First-principles data

Compound	Space group	System	Functional	Remark	Result	observed
Se1 Te1 W1	Cm, No. 8	-	r2SCAN+D3(BJ)	doubtful: two programs disagree under rev-vdW-DF2	total-energy difference E − E(ordered C2/m) 52.25 meV per atom	-
Cu2ZnSiS2Se2	Fmm2	-	r²SCAN	-	effective mass of electrons 0.19 m_e	-
Ag2 Ga1 La4 Zn1	R3m, No. 160	R3m order with 75% unlike pairs	PET-OMAD-S (machine-learned potential)	-	ΔHf -0.42 eV per atom	-
Al4 As2 N1 P1	P4̄m2, No. 115	-	MACE-MPA-0 (machine-learned potential)	doubtful: it relaxed to a cell whose proportions differ from the given one's by over 8%	average volume per atom 18.8 A^3/atom	-
In2Al3As3P2	Imm2	-	r²SCAN	-	density ρ 4.145 g/cm³; average nearest-neighbor distance 2.470 Å; cell length a 4.070 Å; b-axis lattice constant 4.070 Å; c-axis lattice parameter 28.88 Å; P-site bond length averaged over the 4 nearest neighbours 2.477 Å	-
Ga2 La1	P6/mmm, No. 191	-2% uniaxial strain along [1-100]	HSE	-	average volume per atom 23.7 A^3/atom	unstrained Ga2 La1 (P6/mmm): volume = 23.71 Å³/atom (diffraction)
InGa2TeSe2	P3m1	at 0.5 GPa	DFT-LDA	doubtful: the gap is so narrow that the bands may be crossed or inverted	calculated band gap Eg 0.08 eV	-
Ag2InF5	Cmcm	-0.5% biaxial strain in the (010) plane	GW (G₀W₀@HSE06)	-	calculated smallest direct gap 4.672 eV	-
Ga4 Mn1 Ru3	P4/mmm, No. 123	-	GGA-PBEsol	-	average volume per atom 13.3 A^3/atom	-
Ti3Co5Al4	Pmm2	-	BEEF-vdW	-	net magnetic moment μ 0.08 μ_B/atom	-
La1 Rh4 Si4 Sm1	Cmmm, No. 65	+0.5% biaxial strain in the (010) plane	HSE	-	calculated band gap Eg 0.00 eV	-
Ge1 I4	I4̄2m, No. 121	-	HSE06+D3	-	average volume per atom 48.9 A^3/atom	Ge1 I4 (Pa-3): volume = 42.02 Å³/atom (diffraction)
Ni3 W1	P2₁/m, No. 11	-	r²SCAN	-	density ρ 12.87 g/cm³; average nearest-neighbor distance 2.502 Å; cell length a 4.428 Å; b-axis lattice constant 5.013 Å; c-axis lattice parameter 8.507 Å; conventional-cell β 100.5 degrees	-
Li2 O3 Ta1	C2/m, No. 12	C2/m order	SevenNet-l3i5 (machine-learned potential)	-	average volume per atom 10.1 A^3/atom	-
CsGeO6Cl	P312	+1.6% uniaxial strain along [11-20]	mBEEF	-	effective mass of electrons 0.74 m_e	-
N1 Sc1 Sn1	P6̄m2, No. 187	-	PET-MAD-S 1.6 (machine-learned potential)	-	average volume per atom 17.2 A^3/atom	-